Simulation summary

Y5Si3N9 (Cmce, no. 64); HSE; theoretical least direct gap: 3.04 eV; theoretical band gap with spin-orbit coupling: 3.02 eV
carborundum (SiC) (P-3m1, no. 164); r²SCAN; volume: 10.5 Å³ per atom [observed: SiC (R3m): volume 10.36 Å³/atom (diffraction)]